How well do first-principles methods describe hexagonal elpasolite Cs2NaAlF6?

Volume
- calculated, DFT (r2SCAN): 16.33 Å³/atom
- calculated, r2SCAN+rVV10: 15.94 Å³/atom
- experiment: 16.46 Å³/atom (diffraction)
- experiment: 16.42 Å³/atom (diffraction)